CaMg7 in P-6m2 was studied in GGA-PBEsol, where its volume equals 24.5 Å³ per atom. In2Rh in Fm-3m was studied in SCAN, where its density of states within about 0.2 eV of the Fermi level equals 0.490 states/eV per atom and its mean Fermi velocity equals 8.887 10⁵ m/s. Within GGA-PBEsol, InMgRh2 in P4/mmm is found to have a bulk modulus of 149 GPa. InMg2Sr in F-43m was studied in HSE06 hybrid DFT (remark: without LO-TO splitting), where its highest zone-center phonon frequency equals 189 cm⁻¹. Within GGA-PBEsol, CdI2-type PdTe2 (-2.25% uniaxial strain along [0001]) is found to have a volume of 23.7 Å³ per atom. When unstrained PdTe2 (P-3m1) is measured, the volume is 23.90 Å³/atom (113 K, diffraction). Within MS1, NbSi2C3 in I-4m2 is found to have a formation energy of 0.15 eV per atom. CsGeSbI6 in P312 (at 2 GPa) was studied in GGA-PBEsol, where its volume equals 40.9 Å³ per atom. Within MS2, AlAg2CaS4 in I-42m (remark: doubtful: it includes the strain energy of another functional's geometry) is found to have a formation energy of -0.93 eV per atom. ZnCd5Se6 in P3m1 was studied in GGA-PBEsol, where its lowest optical phonon at the zone centre (negative if imaginary) equals 21.68 cm⁻¹, its mean lattice thermal conductivity at 300 K equals 4.703 W/(m K), its lattice thermal conductivity across the c axis at 300 K equals 4.748 W/(m K) and its mean lattice thermal conductivity at 300 K with a single isotope of each element equals 4.787 W/(m K). Within HSE06 hybrid DFT, PbSi4C in Imm2 (-3.6% uniaxial strain along [010]) (remark: without LO-TO splitting) is found to have a highest zone-center phonon frequency of 657 cm⁻¹. Al2GaNP2 in P3m1 (+1% biaxial strain in the (0001) plane, other dimensions held) was studied in r2SCAN meta-GGA, where its energy relative to the unstrained cell equals 2.542 meV/atom and its mean in-plane stress, positive in tension equals 2.447 GPa. alpha′-FeCo (-3% biaxial strain in the (111) plane) was studied in EAM (force field), where its energy relative to the unstrained cell equals 27.59 meV/atom and its mean in-plane stress, positive in tension equals -13.49 GPa. CuYOTe in P4/nmm was studied in GGA-PBEsol, where its mean electron effective mass equals 1.14 electron masses. CuBiO4 in Cmmm was studied in r2SCAN meta-GGA, where its volume equals 11.7 Å³ per atom. WRuCoPt in Pmmm was studied in PET-OMat-S (machine-learned potential), where its shear modulus (Hill average) equals 144.6 GPa, its Young's modulus (Hill average) equals 366.5 GPa, its Poisson's ratio (Hill average) equals 0.267, its longitudinal speed of sound in a polycrystal equals 5.315 km/s, its transverse speed of sound in a polycrystal equals 2.995 km/s and its elastic Debye temperature equals 412.8 K. ScPdCu4 in F-43m was studied in r2SCAN meta-GGA, where its density equals 8.370 g/cm³, its mean distance to the nearest neighbour equals 2.556 Å, its lattice constant a equals 6.853 Å and its mean distance from Cu to its 6 nearest neighbours equals 2.423 Å. Within DFT-LDA, TlNb2 in I4/mmm is found to have a density of states within about 0.2 eV of the Fermi level of 0.843 states/eV per atom and a mean Fermi velocity of 3.380 10⁵ m/s. Within SCAN, CoRh2Mo3 in P-6m2 (at 8 GPa) is found to have a computed band gap of 0.00 eV. Mg4KSb3 in P4/mmm (at 2 GPa) was studied in HSE06 hybrid DFT, where its computed band gap equals 1.01 eV. Within r2SCAN meta-GGA, AlGa2PN2 in Imm2 is found to have a density of 4.529 g/cm³, a mean distance to the nearest neighbour of 2.024 Å, a lattice constant a of 3.401 Å, a lattice constant b of 3.420 Å, a lattice constant c of 14.21 Å and a mean distance from the N site to its 4 nearest neighbours of 1.992 Å. SrBi2S6 in P-31m (+1% uniaxial strain along [1-100]) was studied in r2SCAN meta-GGA, where its lowest optical phonon at the zone centre (negative if imaginary) equals 30.63 cm⁻¹. Within DD-RSH-CAM, ZrSrF6 in Cmme is found to have a computed smallest direct gap of 12.71 eV. Sc5GaN6 in P2/m was studied in r2SCAN meta-GGA, where its volume equals 11.2 Å³ per atom. Zr3TiSe2Te6 in P2/m (+2% biaxial strain in the (001) plane, other dimensions held) was studied in r2SCAN+D3(BJ), where its lowest optical phonon at the zone centre (negative if imaginary) equals 35.99 cm⁻¹.